Simulation summary

formula, symmetry, experiment, theory, zero point swelling [% of volume], volume at 300 K [Å³/atom], density at 300 K [g/cm³], static bulk modulus [GPa], bulk modulus at 0 K [GPa], bulk modulus at 300 K [GPa]
LaCu2, P6/mmm, volume 20.76 Å³/atom (diffraction), r2SCAN, 0.34, 20.88, 7.05, 70, 69, 67
MgMnGe, P4/nmm, volume 17.21 Å³/atom (diffraction), r2SCAN, 0.70, 17.84, 4.71, 67, 65, 63
Heusler Ni2ZrIn, -, -, r2SCAN, 0.39, 15.58, 8.62, 153, 151, 146
Pd16S7, I-43m, volume 15.48 Å³/atom (diffraction), r2SCAN, 0.45, 15.98, 8.71, 144, 140, 135
MoRu3, P63/mmc, -, r2SCAN, 0.29, 14.07, 11.78, 318, 314, 309